crystal  symmetry  case  method  remark  result  experimental value
Mg3Pd4Sb  #166  neutral missing magnesium atom (14-fold site), 32-atom cell  r2SCAN  -  density of states within about 0.4 eV of the Fermi level 0.331 states/eV per atom  -
CsKS2  P-62m  -  TPSS  doubtful: it includes the strain energy of another functional's geometry  energy of mixing from KS and CsS in the P-62m structure 9.247 meV/atom  -
In4GaAsSb4  Imm2  (010) surface, 9.0 Å film  HSE06  -  calculated smallest direct gap 1.061 eV  -
HfCo6Zn5  -  (010)-cut slab, about 12 Å thick ({110} on the underlying cubic axes), with Hg for the outermost Zn  HSE06  doubtful  work function 4.55 eV  -
Sc3Au2CuZn3  #189  (10-10) surface, 12.2 Å film  vdW-DF  -  work function 3.25 eV  -
CoAlF6  #148  -  PBEsol  -  energy of formation -2.60 eV/atom  -
Y5PtZn4  P4/mmm  (110) surface, 10.0 Å film  r2SCAN  -  density of states within about 0.2 eV of the Fermi level 0.860 states/eV per atom  -
HfZrCN  P3m1  -  r2SCAN  -  lattice constant a 3.214 Å; lattice constant c 11.02 Å  -
Pt3Ni  -  (100)-cut slab, about 8 Å thick, with W for the outermost Ni  HISS  -  calculated band gap 0.00 eV  -
Li6NCl3  #164  (11-20) surface, 3.6 Å film  PBEsol  -  surface energy 0.36 J/m2  -
wurtzite CdTe  P63mc  (10-10) surface, 11.9 Å film  PBE0@PBE  -  calculated smallest direct gap 2.592 eV  CdTe (P63mc): band gap = 1.47 eV (film, UV-Vis absorption)
KLaGeSe4  #4  neutral missing selenium atom (site 2 of 4), 28-atom cell, from the pure elements  HSE06  doubtful: it includes the strain energy of another functional's geometry  defect formation energy 1.50 eV  -
CaYIr2Ga  #5  neutral missing iridium atom, 35-atom cell  r2SCAN  doubtful: the result may have an error that comes from the set-up or the analysis  mean outward shift of the defect site's first shell of neighbours 0.022 Å  -
BaHfAs2  R-3m  -  PET-OMat-S (machine-learned potential)  -  shear modulus (Hill average) 37.52 GPa; Young's modulus (Hill average) 94.37 GPa; elastic constant C11 107.5 GPa; elastic constant C12 32.99 GPa; elastic constant C13 47.25 GPa; elastic constant C33 116.9 GPa  -
body-centered tetragonal elemental gallium  -  (001) surface, 11.2 Å film  PBEsol+D3  doubtful  work function 4.15 eV  Ga (orthorhombic, Cmce): work function = 4.2 eV
ZnHf2O5  #63  -  PBE0@PBE  -  calculated band gap 6.60 eV  -
TiPt2Zn2  #12  (110) surface, 9.8 Å film  r2SCAN+SOC  -  calculated band gap 0.00 eV  -
MgHfPt2SbAs  #43  -  PBEsol  -  energy of mixing from MgHfPt2Sb2 and MgHfPt2As2 in the I-42d structure 15.26 meV/atom  -
T2-Ta5B2Si  -  neutral silicon-on-boron antisite defect, 32-atom cell  r2SCAN  -  mean outward shift of the defect site's first shell of neighbours 0.069 Å; largest shift of a host atom 0.093 Å  -
CePt4B  #191  neutral missing cerium atom (18-fold site), 36-atom cell, from the pure elements  PET-OMat-S (machine-learned potential)  -  defect formation energy 3.46 eV  -
MgSiO3 post-perovskite  Cmcm  (110) surface, 10.3 Å film  TASK  -  ionization energy 6.08 eV  -
chalcopyrite magnesium silicon arsenide  -  -  evGW0@r2SCAN  -  calculated widest gap near the Fermi level 1.487 eV; calculated gap between filled and empty levels 1.487 eV  band gap = 1.83 eV
SiS2  Pna21  (100) surface, 11.7 Å film  HSE06  -  electron affinity 4.63 eV  -
LaNiO3  C2/c  (010) surface, 5.4 Å film  PBEsol  -  net moment 0.21 μB/atom  -